DFT results

[HSE06] Ac8Y7TmO24 (P1) (remark: 4f levels left out): calculated band gap with spin-orbit coupling = 5.18 eV
[r²SCAN] monoclinic TaInO4: bulk modulus = 190 GPa; vs lab value: bulk modulus 179 GPa (powder, X-ray diffraction under pressure)
[r²SCAN] BiTlS2 (R-3m): volume = 27 Å³/atom; vs lab value: volume 26.59 Å³/atom (295 K, diffraction)
[r2SCAN+U] 2H-NiBaO3 (P63/mmc): volume = 13 Å³/atom; vs lab value: volume 13.20 Å³/atom (diffraction)
[a learned potential, on a structure that the potential relaxed and DFT didn't] Tc2Mo2N (R-3m): volume by a learned potential, on a structure that it relaxed and DFT didn't = 12.85 Å³ per atom, formation energy by a learned potential, on a structure that it relaxed and DFT didn't = -0.114 eV per atom, energy above rivals by a learned potential, on a structure that it relaxed and DFT didn't = 69 meV per atom
[BEEF-vdW] W4Ta5B2 (Cmmm), compare: mixture: formation energy in BEEF-vdW = -0.351 eV per atom, spread of the formation energy over BEEF-vdW's ensemble = 0.041 eV per atom, spread of the energy above the mixture of its competing phases = 7 meV per atom, share of the ensemble in which it lies below the mixture of its competing phases = 0.00 %
[r²SCAN] TaRbS2 (P63/mmc): density = 6.55 g/cm³, energy above competing phases = 108 meV/atom, cohesive energy = 4.92 eV/atom
[r2SCAN+rVV10] SF7B(10-2) surface (P21/m): surface energy = 0.1 J/m2
[r²SCAN] Be3TeO6 (R-3): energy of formation = -2.0 eV/atom
[r2SCAN+rVV10] Al4AgK3O8(201) surface (P21): surface energy = 1.3 J/m2
[r²SCAN] VGaO4 (Pc): electronic permittivity by r2SCAN = 2.83
[r²SCAN] Pb3GeO4(411) surface (I-43m), a different cut (remark: perhaps lowered by a distortion): surface energy = 0.1 J/m2